When Ag2ZnIn2S5 [Cm] is calculated with GGA-PBEsol, the mean atomic volume is 23 Å3/atom. When Cd$_2$Mg$_2$Se$_3$Te [P1, #1] is calculated with HSE06 hybrid DFT, the mean atomic volume is 29 Å3/atom. We ran r2SCAN meta-GGA on the calcium chromium oxide CaCrO$_2$ [P4/mmm, #123] (remark: not the ground state; doubtful) and found that its spin polarization near the Fermi level is 47.11 %. We ran r2SCAN meta-GGA on the silver gold sulfide Ag$_3$AuS$_2$ [R32, #155] and found that its harmonic mean of the directional hole effective masses is 0.886 m₀, its modulus of rigidity (Hill average) is 4.99 GPa, its E$_{VRH}$ is 14.48 GPa, its stiffness matrix element C11 is 65.78 GPa and its stiffness matrix element C12 is 50.85 GPa. When the niobium nickel germanide NbNiGe [P4/nmm, #129] is calculated with MACE-MPA-0 (machine-learned potential), the lowest zone-center optical phonon frequency (negative if imaginary) is 90.70 cm^-1. When TaCrAl6 [P4/mmm] is calculated with PET-OMat-S (machine-learned potential), the bulk elastic modulus is 121 GPa. When α-SnSe [Pnma] (+3.38% shear strain between [010] and [001]) is calculated with OFR2, the CBM effective mass is 0.22 m₀. When the manganese cobalt telluride MnCo$_4$Te$_6$ [R$\bar{3}$, #148] (under biaxial strain of -3% in the (0001) plane, other dimensions fixed) is calculated with r2SCAN meta-GGA (remark: not the ground state), the net spin moment is 0.7 Bohr magnetons per atom. When Cs2MnF2Cl4 [I4/mmm] is calculated with GGA-PBEsol, the maximum local spin moment is 2.787 μ_B, the magnetocrystalline anisotropy energy (MAE, easy axis positive) is -0.010 meV atom⁻¹, the E$_{MCA}$/V (easy axis positive) is -0.061 MJ/m³ and the local orbital moment on the most magnetic species is 0.002 μ_B. When the Ca-Mg-Cu compound Ca$_2$Mg$_3$Cu$_2$ [C2/m, #12] is calculated with PET-OMat-S (machine-learned potential), the mean atomic volume is 23 Å3/atom. When the Fe-Co-Cd compound Fe$_{14}$CoCd [Cmmm, #65] ((001) plane strained biaxially by +1.2%) is calculated with GGA-PBEsol, the net spin moment is 2.1 Bohr magnetons per atom. We ran r2SCAN meta-GGA on the iridium ruthenium oxide IrRuO$_3$ [Pm$\bar{3}$m, #221] (remark: doubtful: two programs disagree under PBEsol) and found that its maximum local spin moment is 2.532 μ_B. We ran HSE06+D3(BJ) on PtS$_4$Se$_2$Sn$_2$ [C2/m, #12] and found that its CBM effective mass is 0.35 m₀. When the hafnium cobalt selenide Hf$_6$CoSe$_2$ [P$\bar{6}$2m, #189] is calculated with OFR2 (remark: doubtful: it includes the strain energy of another functional's geometry), the enthalpy of formation is -0.7 eV atom⁻¹. We ran WC on AuCs$_4$O$_2$RbSe [P4/mmm, #123] (remark: doubtful: it includes the strain energy of another functional's geometry) and found that its enthalpy of formation is -1.0 eV atom⁻¹. When the Nb-Mo-Cu-Al compound NbMoCu$_2$Al$_4$ [C222, #21] is calculated with HSE06 hybrid DFT (remark: doubtful: it includes the strain energy of another functional's geometry), the configurational energy (P$\bar{4}$m2 ordering taken as zero) is -6.320 meV atom⁻¹. We ran GGA-PBEsol on rutile VO2 [P42/mnm] (+2.25% shear strain between [110] and [001]) and found that its electronic density of states near the Fermi level (within about 0.2 eV) is 0.505 states/eV per atom, its spin polarization near the Fermi level is 83.04 %, its maximum local spin moment is 0.799 μ_B, its strain energy per atom is 2.057 meV atom⁻¹ and its shear stress is 3.027 GPa. When the Au-In compound Au$_5$In [P2/m, #10] is calculated with SevenNet-l3i5 (machine-learned potential), the mean atomic volume is 19 Å3/atom. We ran r²SCAN0 on STe$_2$Zn$_3$ [Imm2, #44] and found that its calculated lowest direct band-gap energy E$_{dir}$ is 3.099 eV. When Ba$_5$OSb$_2$Te [P4/mmm, #123] is calculated with GGA-PBEsol, the mean atomic volume is 37 Å3/atom. We ran PBEsol+DMFT on the titanium boride TiB$_{12}$ [Fm$\bar{3}$m, #225] and found that its largest screened d-shell local moment in the paramagnetic phase is 0.106 μ_B, its maximum instantaneous local moment of a d shell is 1.520 μ_B and its m*/m$_{band}$ is 1.116. We ran PET-OMat-S (machine-learned potential) on Pd5Bi [Cmme] and found that its mean atomic volume is 17 Å3/atom. We ran MACE-MPA-0+D3(BJ) (machine-learned potential) on baddeleyite (zirconia) (-3% [001] uniaxial strain) and found that its mean atomic volume is 12 Å3/atom. When unstrained ZrO2 (P21/c) is measured, the volume is 11.72 Å³/atom (diffraction). When GeS$_7$Se$_3$Ti$_4$ [P3m1, #156] is calculated with SOGGA (remark: doubtful: it includes the strain energy of another functional's geometry), the enthalpy of formation is -1.1 eV atom⁻¹. When F$_2$O$_6$P$_2$Ti [P$\bar{3}$, #147] is calculated with SevenNet-0+D3(BJ) (machine-learned potential), the lowest zone-center optical phonon frequency (negative if imaginary) is 58.46 cm^-1. We ran GGA-PBEsol on the zirconium tantalum aluminum carbide Zr$_3$Ta$_2$AlC$_2$ [P3m1, #156] and found that its mean atomic volume is 16 Å3/atom. We ran HSE06 hybrid DFT on HfB12 [Fm-3m] (remark: doubtful: it includes the strain energy of another functional's geometry) and found that its enthalpy of formation is -0.2 eV atom⁻¹. We ran rVV10 on C$_2$H$_{18}$CdN$_2$O$_{12}$S$_2$ [P$\bar{1}$, #2] ((001) plane strained biaxially by +0.8%) (remark: doubtful) and found that its harmonic mean of the directional hole effective masses is 4.149 m₀. When the Sc-Ag-Zn-Al compound Sc$_4$Ag$_2$ZnAl [R$\bar{3}$m, #166] is calculated with PET-OMat-S (machine-learned potential), the lowest zone-center optical phonon frequency (negative if imaginary) is 64.62 cm^-1. We ran HSE03 on the titanium vanadium oxide TiVO$_4$ [Pmc2$_1$, #26] (under biaxial strain of +1.5% in the (001) plane, other dimensions fixed) and found that its maximum local spin moment is 1.049 μ_B. When the Sc-Ir-Mg compound Sc$_4$Ir$_2$Mg [R$\bar{3}$m, #166] (cell parameters taken from Sc$_4$Ir$_2$Zn) is calculated with r2SCAN meta-GGA, the electronic density of states near the Fermi level (within about 0.2 eV) is 0.795 states/eV per atom. We ran GGA-PBEsol on the Ta-Au-Ga compound TaAuGa$_2$ [P4/mmm, #123] and found that its elastic-constant Debye temperature T$_D$ is 253.8 K.